Crystal  Symmetry  System  experiment  Functional  Remark  Result
Pb$_5$Se$_5$S  C2/m, monoclinic  -  -  PET-MAD-S 1.6 (machine-learned potential)  -  elastic-constant Debye temperature T$_D$ 167.1 K
Cu$_3$Ti  P6$_3$/mmc, hexagonal  -  -  PBEsol  -  V/N 12.6 Å³/atom
A15 Nb3Sn  Pm-3n  Co substituting for Nb, 1 in 24  -  PBEsol  -  N(E) within ~0.4 eV of E$_F$ 1.025 states/eV per atom
Mo$_3$W$_2$S$_9$Se  -  neutral S-site vacancy (site 6 of 9) in a sheet, pure-element reservoirs, 30-atom supercell  -  optPBE-vdW  doubtful: it includes the strain energy of another functional's geometry  formation energy 2.77 eV
zinc-blende SiGe  F$\bar{4}$3m, cubic  Si-site Ru, 1 of 16 replaced  -  MACE-MPA-0 (machine-learned potential)  -  substitution energy E$_{sub}$ 1.91 eV
GaIn$_4$ScN$_6$  P3, trigonal  neutral Ga on the In site (site 1 of 2), pure-element reservoirs, 36-atom supercell  -  PBEsol  -  formation energy -1.02 eV
In$_4$Pd$_4$Mg$_5$  P$\bar{1}$, triclinic  neutral Mg on the In site, 26-site supercell  -  HSE06  doubtful  N(E) within ~0.4 eV of E$_F$ 0.223 states/eV per atom
Nb$_7$TaAs$_2$P$_6$  Cm, monoclinic  neutral Nb-site vacancy (site 2 of 7), 32-site supercell  -  rev-vdW-DF2  -  N(E) within ~0.4 eV of E$_F$ 0.468 states/eV per atom
Pb$_6$SeS$_2$Br$_6$  C2/m, monoclinic  -  -  rev-vdW-DF2  doubtful: it relaxed to a cell whose proportions differ from the given one's by over 8%  V/N 32.0 Å³/atom
Al$_2$In$_3$PSb$_4$  R3m, rhombohedral  -  -  HSE06  -  theoretical widest band gap in the vicinity of the Fermi level 0.293 eV; theoretical energy separation between the highest filled and lowest empty states 0.293 eV
Al$_2$YLaO$_6$  Imm2, orthorhombic  -  -  PBEsol  -  theoretical bandgap 4.10 eV
ReTl$_2$Cl$_2$Br$_4$  C2/m, monoclinic  (110) slab, 23.0 Å thin film  -  r2SCAN  not the ground state  maximum atom-resolved spin moment 2.038 μB
VWSi4  P4/mmm  Ge substituting for Si (next to 5 Si, 1 V and 4 W), 1 in 16  -  PBEsol  -  N(E) within ~0.4 eV of E$_F$ 0.311 states/eV per atom
Al$_2$AuZr$_2$  P4/mbm, tetragonal  Au-site Pd, 1 of 8 replaced  -  r2SCAN  -  substitution energy E$_{sub}$ -0.25 eV
strontium orthostannate  Cmce, orthorhombic  -  optical gap = 4.6 eV (roughly, at an unstated temperature, by optical absorption)  HSE06  -  theoretical widest band gap in the vicinity of the Fermi level 4.671 eV; theoretical energy separation between the highest filled and lowest empty states 4.671 eV
δ′-dititanium nitride  -  Ti-site Ag, 1 of 20 replaced  -  r2SCAN+rVV10+SOC  -  N(E) within ~0.4 eV of E$_F$ 0.510 states/eV per atom